crystal	space group	case	lab value	theory	result
PbO (lead(II) oxide)	Pnma	2D sheet, N = 4 layers	bulk PbO (P4/nmm): smallest direct gap 2.84 eV (300 K, optical absorption)	HSE06	computed direct band gap 2.862 eV
HfZrN2	Pmmn	tungsten replacing hafnium (W_Hf), site fraction 1/8	-	r2SCAN	near-Fermi-level density of states (DOS, window half-width ≈ 0.4 eV) 0.281 states/eV per atom
TaRuRhGe	-	thin (100)-oriented layer, thickness ≈ 8 Å	-	rev-vdW-DF2	near-Fermi-level density of states (DOS, window half-width ≈ 0.2 eV) 0.733 states/eV per atom
Ba2SiTe4	P2_1/m	-	-	DD-RSH-CAM+SOC	computed widest band gap in the vicinity of the Fermi level 1.939 eV; computed occupied-unoccupied gap 1.939 eV